Compound	Space group	Case	Theory	Remark	Result	experiment
Cd2Sn2PSb3	C2, monoclinic	-	TASK	-	computed max. energy gap near EF 0.379 eV; computed energy gap between occupied and unoccupied states 0.379 eV	-
HfSiTe	P4/nmm, tetragonal	-	PET-OMat-S (machine-learned potential)	doubtful: it relaxed to a cell whose proportions differ from the given one's by over 8%	volume 23.5 A^3/atom	volume = 21.84 Å³/atom (diffraction)
Au13Cu3	Amm2, orthorhombic	neutral Au vacancy defect (Vac(Au)) (site 6 of 7), 32-atom cell, Cu-rich	MACE-MPA-0 (machine-learned potential)	-	formation energy 0.57 eV	-
Ba4Sn2Bi5	P2/m	-	DFT (PBEsol)	-	computed electronic band gap 0.00 eV	-
Zr3In	P63/mmc, hexagonal	neutral Zr-on-In antisite defect (Zr(In)) (site 1 of 2), 32-atom cell, Zr-rich	HSE06 hybrid DFT	doubtful: it includes the strain energy of another functional's geometry	formation energy 0.50 eV	-
Ti4AuIn3	P4/mmm, tetragonal	-	DFT (PBEsol)	-	bulk modulus B0 117 GPa	-
BaTiO3	C2221	-	MS-B86bl	doubtful: it includes the strain energy of another functional's geometry	E_f -3.04 eV per atom	BaTiO3 (P4mm): formation enthalpy = -1647 kJ/mol (298 K)
ZrTi2Nb2N5	I4mm	(110) surface, 4.4 Å film	r2SCAN+D3(BJ)	-	density of states N(E) averaged over approximately EF ± 0.2 eV 0.583 states/eV per atom	-
Y6CSe5(010) surface	C2/m, monoclinic	5.9 Å film	DFT-LDA	-	WF 3.00 eV	-
K2CdSiTe4	-	film with its surfaces parallel to the (100) planes, about 13 Å thick (on the ordered crystal's own axes), with S for the outermost Te	rVV10	-	computed minimum direct band gap 1.572 eV	-
Nb2C(010) surface	Pnma, orthorhombic	9.2 Å film	SCAN+rVV10	-	density of states N(E) averaged over approximately EF ± 0.2 eV 0.520 states/eV per atom	-
Ba3MgTaNbO9	P3m1, trigonal	-	HISS	-	computed max. energy gap near EF 5.251 eV; computed energy gap between occupied and unoccupied states 5.251 eV	-